Simulation summary

formula; symmetry; theory; remark; cell volume per atom [Å3/atom]; observed
tetragonal BCa3N3; P4/mmm; DFT-PBE; -; 14.9; volume = 14.78 Å³/atom (diffraction)
monoclinic Hg4S2SeTe; Pm; Stillinger-Weber (force field); -; 27.8; -
antiperovskite Sc3InC; Pm-3m; PET-OMat-S (machine-learned potential); -; 18.9; -
Al2B2SbP3; Fmm2; DFT-PBEsol; -; 17.3; -
orthorhombic O4TaV; Cmmm; DFT-PBEsol; -; 10.9; -
orthorhombic BaCsI3; Pnma; WC; -; 47.4; -
triclinic Ge2PbSi20Sn; P1; DFT-PBE; -; 21.9; -
cubic Mg3NiO4; Pm-3m; DFT (LDA); not the ground state; 8.9; -
tetragonal PbTiO3; P4mm; DFT-PBEsol; -; 12.6; volume = 12.63 Å³/atom (diffraction)
cubic Mn2SnW; Fm-3m; PET-OMat-S (machine-learned potential); -; 14.2; volume = 15.75 Å³/atom (diffraction)
tetragonal Al2CoNi; P4/mmm; PET-OMat-S (machine-learned potential); -; 11.8; -
monoclinic scheelite BVO; -; DFT-PBE; -; 12.7; volume = 12.93 Å³/atom (4 K, diffraction)